Calculated properties

| crystal | space group | case | lab value | theory | volume [Å³ per atom] |
|---|---|---|---|---|---|
| SnSi5 | I-4m2 | -1.2% uniaxial strain along [100] | - | MACE-MPA-0 (machine-learned potential) | 22.6 |
| GaAl2Sb3 | I-4m2 | - | - | MACE-MPA-0 (machine-learned potential) | 29.9 |
| Si3CSn2 | #156 | - | - | DFT-LDA | 20.8 |
| TiAs | #225 | - | - | DFT (r2SCAN) | 17.3 |
| TiZrPb2O6 | #25 | - | - | DFT (PBE) | 14.3 |
| Ni2AlCo | #160 | - | - | DFT (PBE) | 11.6 |
| AlLuO3 | #12 | external pressure of 4 GPa | - | PET-OMat-S+D3(BJ) (machine-learned potential) | 10.9 |
| A-La2O3 | - | -3% (0001) biaxial strain | unstrained La2O3 (Ia-3): volume = 18.62 Å³/atom (diffraction) | DFT (PBEsol) | 15.6 |
| NbSbCl | #156 | - | - | PBE+D3(BJ) | 21.5 |
| Mn2Tl7RbO6 | #12 | - | - | PBE+U | 22.3 |
| ZnMgO2 | #26 | ε_[100] = +3%, uniaxial | - | PET-MAD-S 1.6 (machine-learned potential) | 11.9 |
| Cu7TlO4 | #10 | - | - | MACE-MPA-0+D3(BJ) (machine-learned potential) | 14.1 |
| GaIn3Te4 | #97 | -1.5% (110) biaxial strain | - | DFT-LDA | 28.6 |
| AlFeCo2 | #63 | - | - | EAM (force field) | 12.2 |
| Ba4OBr6 | #186 | ε_[0001] = -2.25%, uniaxial | - | PET-OMat-S (machine-learned potential) | 34.8 |
| Mo2Co2NiSi4 | P3m1 | - | - | DFT (PBEsol) | 13.4 |
| Ca2SiO4 | #186 | - | Ca2SiO4 (P21/c): volume = 14.02 Å³/atom (298 K, diffraction) | MACE-MPA-0 (machine-learned potential) | 14.4 |
| Ga2InP3 | #156 | - | - | GFN1-xTB (tight binding) | 23.4 |
| PbHfBa2O6 | #123 | ε_[001] = -1.2%, uniaxial | - | PET-OMAD-S+D3(BJ) (machine-learned potential) | 14.6 |
| Sn3SeTe2 | #164 | external pressure of 1 GPa | - | DFT (r2SCAN) | 29.8 |
| InAl3P4 | #215 | - | - | GFN1-xTB (tight binding) | 22.6 |
| In2Sc3N5 | #166 | - | - | DFT (PBEsol) | 11.7 |
| FeNi | #227 | - | FeNi (P4/mmm): volume = 11.49 Å³/atom (diffraction) | EAM (force field) | 10.6 |
| Sn4S2TeSe | #6 | +1.2% (001) biaxial strain | - | rVV10 | 29.5 |